Q: What does PBEsol give for Ga2AlNAs2 (space group I-4m2, tetragonal) (remark: without LO-TO splitting)?
A: The highest optical phonon frequency at Γ is 456 cm⁻¹.

Q: What does MACE-MPA-0 (machine-learned potential) give for Ni4In3Al3 (space group P2/m) (remark: without LO-TO splitting)?
A: The highest optical phonon frequency at Γ is 338 cm⁻¹.

Q: What does PBEsol give for Mg2LaTe3F (space group P-6m2, hexagonal) (+0.8% biaxial strain in the (0001) plane) (remark: without LO-TO splitting)?
A: The highest optical phonon frequency at Γ is 279 cm⁻¹.

Q: What does PET-OMAD-S (machine-learned potential) give for SbAlNP (space group P3m1, trigonal) (remark: without LO-TO splitting)?
A: The highest optical phonon frequency at Γ is 583 cm⁻¹.

Task: estimate the PBEsol result for Sc2GaN3 (space group P-3m1) (+0.5% biaxial strain in the (0001) plane) (remark: without LO-TO splitting).
Answer: highest optical phonon frequency at Γ 643 cm⁻¹

Task: estimate the PBE result for ε-CoSi (+1.5% biaxial strain in the (111) plane, other dimensions held) (remark: without LO-TO splitting).
Answer: highest optical phonon frequency at Γ 409 cm⁻¹
Experimentally, unstrained CoSi (B20 cubic, P213) has a highest zone-centre phonon of 423.4 cm⁻¹ (single crystal, 40 K, inelastic neutron scattering).

Task: estimate the PBEsol result for a sheet of HfZrS4 (remark: without LO-TO splitting).
Answer: highest optical phonon frequency at Γ 335 cm⁻¹

Q: What does MACE-MPA-0+D3(BJ) (machine-learned potential) give for ordered GaTe0.5Se0.5 (space group P-3m1, trigonal) (+1.5% uniaxial strain along [1-100]) (remark: without LO-TO splitting)?
A: The highest optical phonon frequency at Γ is 269 cm⁻¹.

Q: What does LDA give for zinc-blende BP (remark: without LO-TO splitting)?
A: The highest optical phonon frequency at Γ is 817 cm⁻¹.
In experiments on it, the highest zone-centre phonon is 794 cm⁻¹ (zinc blende, 300 K, Raman scattering).

Q: What does r2SCAN give for a sheet of ZrS2 (+2% biaxial strain in its plane) (remark: without LO-TO splitting)?
A: The highest optical phonon frequency at Γ is 331 cm⁻¹.

Q: What does PBEsol give for In2AlAs2Sb (space group P3m1, trigonal) (-2.4% biaxial strain in the (0001) plane) (remark: without LO-TO splitting)?
A: The highest optical phonon frequency at Γ is 343 cm⁻¹.

Q: What does r2SCAN give for 2H-Au (remark: without LO-TO splitting)?
A: The highest optical phonon frequency at Γ is 134 cm⁻¹.

Task: estimate the MACE-MPA-0 (machine-learned potential) result for HgMgSeTe (space group R3m, rhombohedral) (remark: without LO-TO splitting).
Answer: highest optical phonon frequency at Γ 184 cm⁻¹

Task: estimate the r2SCAN result for PbGe (space group F-43m, cubic) (remark: without LO-TO splitting).
Answer: highest optical phonon frequency at Γ 181 cm⁻¹

Q: What does SCC-DFTB (tight binding) give for lonsdaleite (C) (+2% biaxial strain in the (0001) plane, other dimensions held) (remark: without LO-TO splitting)?
A: The highest optical phonon frequency at Γ is 1336 cm⁻¹.
As measured, unstrained C (diamond, Fd-3m) has a highest zone-centre phonon of 1332 cm⁻¹ (single crystal, Raman).

Q: What does SevenNet-l3i5 (machine-learned potential) give for Ti2Nb3VN6 (space group P3m1, trigonal) (remark: without LO-TO splitting)?
A: The highest optical phonon frequency at Γ is 637 cm⁻¹.